Simulation summary

GeSi (Pm, monoclinic)
functional: Tersoff (force field)
cell volume per atom: 21 Å3/atom

lithium tantalum niobium oxide (Li₂TaNbO₆) (R3, rhombohedral)
functional: SevenNet-0 (machine-learned potential)
cell volume per atom: 12 Å3/atom

HgTe (P3221)
functional: DFT (PBEsol)
cell volume per atom: 30 Å3/atom
observed: HgTe (F-43m): volume 33.70 Å³/atom (diffraction)

ZnCdSeTe (Pmm2)
functional: DFT (PBEsol)
electron effective mass m*: 0.06 m_e

cobalt nickel silicide (CoNi₄Si₁₀) (R3̄m, rhombohedral)
functional: GFN1-xTB (tight binding)
cell volume per atom: 15 Å3/atom

B1 hafnium monocarbide, +1% biaxial strain in the (110) plane
functional: DFT (PBE)
density of states within about 0.2 eV of the Fermi energy: 0.141 states/eV per atom
energy difference ΔE with respect to the unstrained lattice: 3.973 meV/atom
half-trace of the in-plane stress tensor (compression negative): 5.097 GPa

MgSnN₂ (magnesium tin nitride) (R3m, rhombohedral)
functional: MACE-MPA-0 (machine-learned potential)
shear modulus (VRH average): 56.62 GPa
isotropic Young's modulus in the Voigt–Reuss–Hill (VRH) scheme: 148.2 GPa
C11: 219.8 GPa
C12: 91.65 GPa
C13: 70.16 GPa
C33: 258.3 GPa

CFe₄OZn₄ (Pmmm, orthorhombic)
functional: DFT (PBEsol)
E_f: 0.3 eV per atom

ZrS2 (Pca21)
functional: DFT (PBEsol)
density: 4.422 g/cm^3
⟨d_NN⟩: 2.515 Å
cell length a: 6.377 Å
cell parameter along the b axis: 6.014 Å
c-axis length: 6.084 Å
avg. 1NN shell distance (S site): 2.605 Å
observed: ZrS2 (C6 (CdI2 type), P-3m1): density 3.87 g/cm³ (298 K)

scandium indium sulfide (ScInS₃) (P3m1, trigonal)
functional: GW (G0W0 from PBE)
theoretical E_g: 2.6 eV

CuTaCo2 (P4/mmm), on the lattice of TiTaCo2
functional: DFT (PBE)
⟨d_NN⟩: 2.607 Å
average nearest-neighbor distance at the 8-coordinate Cu site: 2.603 Å

AsMg₃P (Pmm2, orthorhombic)
functional: DFT (PBEsol)
remark: without LO-TO splitting
top zone-centre optical mode: 364 cm^-1